Computed values

## YNbO4 (space group P21)
DFT (PBEsol) results
bulk modulus: 147 GPa

## HfTiO2 (space group No. 174)
SevenNet-l3i5 (machine-learned potential) results
bulk modulus: 218 GPa

## Sn6SSe3Te2 (space group No. 8), cell parameters taken from Ge6SSe3Te2
MACE-MPA-0 (machine-learned potential) results
bulk modulus: 84 GPa

## PbSrSn2O6 (space group No. 225)
DFT (PBE) results
bulk modulus: 147 GPa

## Cd3HgZnTe5 (space group No. 8)
MACE-MPA-0 (machine-learned potential) results
bulk modulus: 36 GPa

## Mn3Fe2O5 (space group No. 166)
MACE-MPA-0 (machine-learned potential) results
bulk modulus: 178 GPa

## cubic tin(IV) oxide (space group No. 205)
DFT (PBE) results
bulk modulus: 190 GPa
experiment: bulk modulus = 307 GPa (powder, diamond-anvil X-ray diffraction)

## TiHfGe2Si2 (space group No. 5)
SevenNet-l3i5 (machine-learned potential) results
bulk modulus: 109 GPa

## SnGe3Si2N8 (space group No. 6)
DFT (PBE) results
bulk modulus: 167 GPa

## HgAlGaSe4 (space group No. 82)
PET-MAD-S 1.6 (machine-learned potential) results
bulk modulus: 37 GPa

## InFeCrO4 (space group No. 160)
PET-OMat-S (machine-learned potential) results
bulk modulus: 144 GPa

## MgMn5Ir2 (space group No. 38)
MACE-MPA-0 (machine-learned potential) results
bulk modulus: 90 GPa